Computed values

ordered Mg3Sb0.5As1.5 (Cm), neutral vacant Mg site (site 6 of 6), 30-atom cell, chemical potentials of the pure elements by MACE-MPA-0 (machine-learned potential) => defect formation energy 1.50 eV
rock-salt YN (Fm-3m), (001) surface, 9.7 Å film by LDA (remark: doubtful: the gap is so narrow that the bands may be crossed or inverted) => computed smallest direct gap 0.138 eV [observed: bulk YN (Fm-3m): smallest direct gap 1.45 eV (powder, optical absorption edge)]
zirconium nitride Zr2N (P42/mnm), (001) surface plane, film thickness 4.9 Å by PET-MAD-S 1.6 (machine-learned potential) => surface energy 2.39 J/m²
NbSn2S4Se2 (P3m1), neutral S-on-Se antisite (next to 3 Nb), 36-atom cell, from the pure elements by PBE+D3(BJ) => defect formation energy -0.35 eV
aluminum chloride AlCl3 (C2/m), sheet, 3 layers thick by HSE06 => electron affinity 2.08 eV
Ge11C (P3m1), neutral vacant Ge site (site 11 of 11), 36 atoms per supercell by PBE => density of states within about 0.4 eV of the Fermi level 0.226 states/eV per atom
tantalum titanium silicide TaTiSi2 (R-3m), (11-20) surface plane, film thickness 5.4 Å by PET-OMat-S (machine-learned potential) => surface energy 1.79 J/m²
bcc In(111) surface, film thickness 14.3 Å by PET-OMAD-S (machine-learned potential) => surface energy 0.48 J/m² [observed: In (I4/mmm): mean surface energy 0.63 J/m² (generally measured just below the melting point)]
MoP (P-6m2), (11-20) surface, 9.6 Å film by vdW-DF-C09 (remark: doubtful: it includes the strain energy of another functional's geometry) => surface energy 2.99 J/m²
ZnSiSb2 (R3m), substitutional Al impurity at the Si site, 1 in every 13 substituted by PET-MAD-S 1.6 (machine-learned potential) => substitution energy -0.99 eV
Ge2Si (P3m1) by r2SCAN0 => computed widest gap near the Fermi level 1.965 eV, computed gap between filled and empty levels 1.965 eV
titanium oxide TiO2 (Pnma), (001) surface plane, film thickness 4.5 Å by AM05 => ionization potential 5.95 eV [observed: TiO2 (P42/mnm): ionisation energy 7.57 eV (single crystal, (001) face, UPS work function plus XPS valence-band edge)]
zirconium nickel arsenide ZrNi4As2 (P42/mnm) by BLYP => density of states within about 0.4 eV of the Fermi level 0.726 states/eV per atom
Ir(110) surface, film thickness 8.2 Å by LDA => work function 5.32 eV [observed: work function 5.42 eV (fcc, single crystal, (110) face, field emission retarding potential)]
1T-HfS2 (P-3m1), sheet, 3 layers thick by PBE+D3(BJ) => cleavage energy 0.42 J/m²
GeSb2Se2Te2 (R3m), sheet, 1 layer by MACE-MPA-0 (machine-learned potential) (remark: doubtful: it includes the strain energy of another functional's geometry) => energy of formation -0.16 eV per atom
FeB-type YNi(001) surface, film thickness 10.8 Å by PBEsol => density of states within about 0.2 eV of the Fermi level 0.634 states/eV per atom
ordered In0.75Ga0.25P (Amm2), substitutional Se impurity at the P site (next to 2 Ga and 2 In), +2.25% (001) epitaxial strain, dopant fraction 1/16 by r2SCAN+rVV10 (remark: doubtful: it includes the strain energy of another functional's geometry) => substitution energy 0.24 eV
ordered Sn0.25Ge0.25Si0.5O2 (P1) by rigid-ion Morse (force field) => volume 16.6 Å³ per atom
sodium beryllium arsenide NaBeAs (P63/mmc), substitutional B impurity at the Be site, 1 in every 8 substituted by MS2 (remark: doubtful: it includes the strain energy of another functional's geometry) => substitution energy 2.11 eV
YSc4N5 (C2/m), (100) surface, 4.7 Å film by HSE06 => work function 3.93 eV
Sc3BiO6 (R3) by MACE-MPA-0 (machine-learned potential) => volume 13.1 Å³ per atom
RhCo (P-6m2) by SevenNet-l3i5 (machine-learned potential) (remark: without LO-TO splitting) => top optical phonon 315 cm⁻¹
CsRbSnClI5 (Imm2) by PBEsol => energy of formation -1.19 eV per atom